Simulation summary

crystal  symmetry  system  method  result  experiment
Nb3Rh  Pm-3n  +1% uniaxial strain along [110]  r²SCAN  lowest q = 0 optical phonon frequency ν$_{opt}$ (minus sign if imaginary) 107.1 1/cm  -
BaAg$_2$S$_2$  I4$_1$/amd  -  vdW-DF  atomic volume 28.5 Å^3/atom  BaAg2S2 (P-3m1): volume 23.97 Å³/atom (diffraction)
ordered Tl$_2$S$_{0.5}$Se$_{0.5}$  C2/m  -  rVV10  θ$_D$ from elastic constants 115.7 K  -
MoCu$_6$Al  P4/mmm  -  PET-OMat-S (machine-learned potential)  lowest q = 0 optical phonon frequency ν$_{opt}$ (minus sign if imaginary) -51.29 1/cm  -